How well do first-principles methods describe YIr2B2 (Fddd)?

Volume: calculated: HSE06 14.42 Å³/atom; PBEsol 14.34 Å³/atom; PBE 14.73 Å³/atom; r²SCAN+SOC 14.53 Å³/atom; HSE12s 14.34 Å³/atom; SevenNet-0 (machine-learned potential) 14.81 Å³/atom; r2SCAN 14.56 Å³/atom | lab: 14.40 Å³/atom (diffraction)